Simulation summary

Calculations on RuBe3 in Pm-3m, cubic with r²SCAN yield a shear modulus of 49 GPa and an elastic modulus (E) of 135 GPa.

With r2SCAN+rVV10, we obtain for Y4Zr4O5N4I6 in P-4m2, tetragonal a shear modulus of 26 GPa and an elastic modulus (E) of 65 GPa.

Calculations on SmMo2Fe10 in Immm with r²SCAN yield a shear modulus of 73 GPa and an elastic modulus (E) of 189 GPa.

With r2SCAN+U, we obtain for Ti2Si2O7 in P21/c, monoclinic a shear modulus of 78 GPa and an elastic modulus (E) of 200 GPa.

With r2SCAN+U, we obtain for CaFeVO4 in P21/c a shear modulus of 95 GPa and an elastic modulus (E) of 243 GPa.

Calculations on Mn2WF7 in C2, monoclinic with r2SCAN+U yield a shear modulus of 17 GPa and an elastic modulus (E) of 47 GPa.

Calculations on Nb2VTe4 in P21/m with r2SCAN+rVV10 yield a shear modulus of 34 GPa and an elastic modulus (E) of 85 GPa.

With r²SCAN, we obtain for Rb6Ba14P6SI14 in P-3, trigonal a shear modulus of 12 GPa and an elastic modulus (E) of 29 GPa.

With r²SCAN, we obtain for Fe4Co3Al in P4/mbm a shear modulus of 105 GPa and an elastic modulus (E) of 265 GPa.

Calculations on YPtGe in Imm2, orthorhombic with r²SCAN yield a shear modulus of 49 GPa and an elastic modulus (E) of 129 GPa.

With r²SCAN, we obtain for Ni18AlO38 in R-3, rhombohedral a shear modulus of 43 GPa and an elastic modulus (E) of 106 GPa.

Calculations on Sr2ThS4 in I-42d, tetragonal with r2SCAN+rVV10 yield a shear modulus of 37.8 GPa and an elastic modulus (E) of 95.9 GPa.

Calculations on Ir3In3B in P-62m, hexagonal with r2SCAN+rVV10 yield a shear modulus of 85 GPa and an elastic modulus (E) of 221 GPa.

Calculations on CsCl-type SrTe in Pm-3m, cubic with r2SCAN+rVV10 yield a shear modulus of 16 GPa and an elastic modulus (E) of 43 GPa.

With r²SCAN, we obtain for NiCu3 in R-3m, rhombohedral a shear modulus of 67 GPa and an elastic modulus (E) of 178 GPa.

With r²SCAN, we obtain for LiSiBO4 in Pc, monoclinic a shear modulus of 78 GPa and an elastic modulus (E) of 186 GPa.

With r²SCAN, we obtain for Re2C in P63/mmc a shear modulus of 282 GPa and an elastic modulus (E) of 693 GPa.

With r²SCAN, we obtain for LaY2H6 in P4/mmm a shear modulus of 50 GPa and an elastic modulus (E) of 124 GPa.

With r²SCAN, we obtain for CaTi(BO3)2 in R-3, rhombohedral a shear modulus of 66 GPa and an elastic modulus (E) of 169 GPa.

With GGA-PBEsol, we obtain for Nb2V10Au3Hg in Pmmm, orthorhombic a shear modulus of 71 GPa and an elastic modulus (E) of 189 GPa.

With r²SCAN, we obtain for CaFeN2 in Fdd2, orthorhombic a shear modulus of 48 GPa and an elastic modulus (E) of 127 GPa.

Calculations on MgFe2O4 in R-3m, rhombohedral with r²SCAN yield a shear modulus of 44 GPa and an elastic modulus (E) of 117 GPa. In experiments on MgFe2O4 (alloy, Fd-3m), the shear modulus is 80.1 GPa (ultrasonics at 300 MPa).

Calculations on MgVO2 in R-3m, rhombohedral with r2SCAN+U yield a shear modulus of 121 GPa and an elastic modulus (E) of 295 GPa.

With r²SCAN, we obtain for LiNiN in Pmc21, orthorhombic a shear modulus of 33 GPa and an elastic modulus (E) of 86 GPa.

Calculations on LiScP8 in P-1, triclinic with r²SCAN yield a shear modulus of 35 GPa and an elastic modulus (E) of 88 GPa.

Calculations on MoRu3 in P-6m2, hexagonal with r²SCAN yield a shear modulus of 151 GPa and an elastic modulus (E) of 391 GPa.

With r²SCAN, we obtain for BaClF5 in I4/mcm, tetragonal a shear modulus of 16 GPa and an elastic modulus (E) of 43 GPa.

Calculations on NaBe4N3 in Cmcm, orthorhombic with r²SCAN yield a shear modulus of 109 GPa and an elastic modulus (E) of 269 GPa.

With r2SCAN+U, we obtain for NiCrO4 in Cmcm a shear modulus of 54 GPa and an elastic modulus (E) of 133 GPa.

Calculations on Na2RuF6 in P42/mnm, tetragonal with r²SCAN yield a shear modulus of 17 GPa and an elastic modulus (E) of 44 GPa.

Calculations on Rb2PbLa6SnTe6 in Fm-3m, cubic with r2SCAN+rVV10 yield a shear modulus of 26 GPa and an elastic modulus (E) of 66 GPa.

Calculations on La4W3MoO14 in C2/m with r2SCAN+U yield a shear modulus of 81 GPa and an elastic modulus (E) of 213 GPa.